| Compound | Symmetry | Case | Method | Remark | Result | lab value |
|---|---|---|---|---|---|---|
| Ta$_{2}$PdC | R$\bar{3}$m | - | MS1 | - | density of states within about 0.4 eV of the Fermi level 0.537 states/eV per atom | - |
| CaYPt$_{4}$Sn$_{2}$(11$\bar{2}$0) slab | P$\bar{6}$m2 | 6.8-Å-thick slab | rev-vdW-DF2 | - | work function 4.12 eV | - |
| BaMgPF(1 0 1) slab | P4/nmm | 7.8-Å-thick slab | HISS+SOC | doubtful: it includes the strain energy of another functional's geometry | surface energy 0.74 J/m2 | - |
| chalcopyrite AgGaSe2 | I-42d | I substituting for Se, 1 in 16 | HSE06 | - | calculated widest gap near the Fermi level 1.251 eV; calculated gap between filled and empty levels 0.000 eV | undoped AgGaSe2 (I-42d): band gap 1.79 eV (single crystal, 80 K, optical absorption edge) |